Simulation summary

Compound & Space group & System & lab value & Method & Remark & Average volume per atom [A^3/atom] \\
\hline
AuSn2 & R-3m & - & AuSn2 (Pbca): volume = 23.88 Å³/atom (diffraction) & MACE-MPA-0 (machine-learned potential) & doubtful & 26.2 \\
Mg4RhCu & P4/mmm & - & - & PBEsol & - & 17.0 \\
Hf3TaP & Pm-3m & - & - & MACE-MPA-0 (machine-learned potential) & - & 21.4 \\
CaAlF6 & Fm-3m & - & - & PET-MAD-S 1.6 (machine-learned potential) & - & 16.5 \\
Cr8AlIn & P-1 & - & - & r2SCAN-L & not the ground state; doubtful & 12.4 \\
RbNaMg2Bi2 & P4mm & - & - & r2SCAN & - & 33.7 \\
BeHg2Zn2Se5 & I-4m2 & - & - & MACE-MPA-0 (machine-learned potential) & - & 24.9 \\
NaICl2 & C2/c & +1% biaxial strain in the (001) plane & - & PBEsol & - & 30.4 \\
Ni3WB4 & Cm & - & - & PET-OMat-S (machine-learned potential) & - & 8.9 \\
SrPb3S4 & R-3m & -1% uniaxial strain along [1-100] & - & r2SCAN & - & 26.9 \\
Li5InO4 & C2/m & - & - & MACE-MPA-0 (machine-learned potential) & - & 11.1 \\
Cd4SnTe5 & I4/mmm & - & - & LDA & - & 27.0 \\
Ga4AlPAs4 & R3m & - & - & HSE06 & - & 22.4 \\
LuY3Ag2 & P4/mmm & - & - & r2SCAN & - & 26.4 \\
Hg3ZnSeTe3 & Pmm2 & +0.8% biaxial strain in the (001) plane & - & r2SCAN+D4 & - & 31.9 \\
CdZnSSe & Pmm2 & - & - & MACE-MPA-0 (machine-learned potential) & - & 24.8 \\